Simulation summary

orthorhombic BSF in Amm2 by DD-r2SCANH => calculated electronic band gap 5.40 eV
rhombohedral V2GaC in R-3m by DFT-PBEsol => bulk modulus 183 GPa
rhombohedral Pb4CdSe5 in R-3m by DFT (r2SCAN) => average volume per atom 28.1 Å3/atom
orthorhombic KCrO2 in Cmcm by DFT-PBEsol => average volume per atom 11.6 Å3/atom [experiment: KCrO2 (R-3m): volume = 11.97 Å³/atom (diffraction)]